Simulation summary

NaCl-type TlBr; PW91; volume per atom: 37.5 Å3/atom [measured: TlBr (Pm-3m): volume = 31.52 Å³/atom (diffraction)]
PbBiFeZrO6 in Imm2; BLYP (remark: doubtful: it relaxed to a cell whose proportions differ from the given one's by over 8%); volume per atom: 16.0 Å3/atom
cubic AlN in F-43m; DFT (LDA); volume per atom: 10.2 Å3/atom [measured: AlN (P63mc): volume = 10.43 Å³/atom (diffraction)]
GeLuScTiO6 in R3; optB88-vdW; volume per atom: 12.7 Å3/atom
HgCdSSe in R3m; Stillinger-Weber (force field); volume per atom: 26.4 Å3/atom
ZnMg2Ba3B3O9F3 in R3; DFT-PBE; volume per atom: 14.0 Å3/atom
NiSi in Pmmn; PET-OMat-S (machine-learned potential); volume per atom: 11.6 Å3/atom [measured: NiSi (Pnma): volume = 12.15 Å³/atom (diffraction)]
orthorhombic LuLaO3; DFT-PBE; volume per atom: 14.7 Å3/atom
GaInSc2O6 in R3; DFT-r2SCAN; volume per atom: 11.4 Å3/atom
AlNi in R-3m; DFT-PBE; volume per atom: 12.1 Å3/atom [measured: AlNi (Pm-3m): volume = 11.96 Å³/atom (diffraction)]
CaH2 in P42/mnm; DFT-r2SCAN; volume per atom: 15.7 Å3/atom [measured: CaH2 (Pnma): volume = 12.25 Å³/atom (150 K, diffraction)]
Ta3WGe4Si4 in Cm; MACE-MPA-0 (machine-learned potential); volume per atom: 15.2 Å3/atom
Mg2Na4SeS3 in Fmm2; DFT-PBEsol; volume per atom: 25.3 Å3/atom
Ti2HfN3 in I4/mmm; DFT-PBE; volume per atom: 10.4 Å3/atom
rock-salt PbTe in Fm-3m; DFT-PBEsol; volume per atom: 33.4 Å3/atom [measured: volume = 33.90 Å³/atom (diffraction)]
ordered Mg3As1.5P0.5 in R-3m; DFT-PBEsol; volume per atom: 22.9 Å3/atom
Al2InLuO6 in R3; AM05; volume per atom: 10.2 Å3/atom
B1 GaN; PET-OMAD-S (machine-learned potential); volume per atom: 9.4 Å3/atom [measured: GaN (P63mc): volume = 11.52 Å³/atom (diffraction)]
AlGa2Sb3 in Imm2; DFT-r2SCAN; volume per atom: 29.1 Å3/atom
W3SnO8 in Immm; DFT-r2SCAN; volume per atom: 11.5 Å3/atom
Lu in P63/mmc; DFT-PBEsol; volume per atom: 27.5 Å3/atom [measured: volume = 29.50 Å³/atom (diffraction)]
RuTiO3 in R3c; DFT-PBE; volume per atom: 10.4 Å3/atom
CoDySi in Pnma; SevenNet-l3i5 (machine-learned potential); volume per atom: 16.6 Å3/atom [measured: volume = 16.86 Å³/atom (diffraction)]
Si4Ge3C in P-43m; PET-MAD-S 1.6 (machine-learned potential); volume per atom: 18.0 Å3/atom
InBP2 in P3m1; DFT-PBE; volume per atom: 18.3 Å3/atom
Ba4Zr2HfTiO12 in I4mm; rSCAN; volume per atom: 14.2 Å3/atom
LaRbO2 in R-3m; SevenNet-0 (machine-learned potential); volume per atom: 20.0 Å3/atom [measured: volume = 19.82 Å³/atom (diffraction)]
Au2AgSn in P-6m2; DFT (LDA); volume per atom: 20.6 Å3/atom
antiperovskite PdFe3N; DFT-PBE; volume per atom: 11.5 Å3/atom
Cd4TeSe2S in P-42m; DFT-r2SCAN; volume per atom: 29.5 Å3/atom
AgTi in P4/nmm; SevenNet-0 (machine-learned potential); volume per atom: 17.5 Å3/atom [measured: AgTi (P4/mmm): volume = 17.17 Å³/atom (diffraction)]
NbTaScLuO8 in P2; DFT-PBE; volume per atom: 12.3 Å3/atom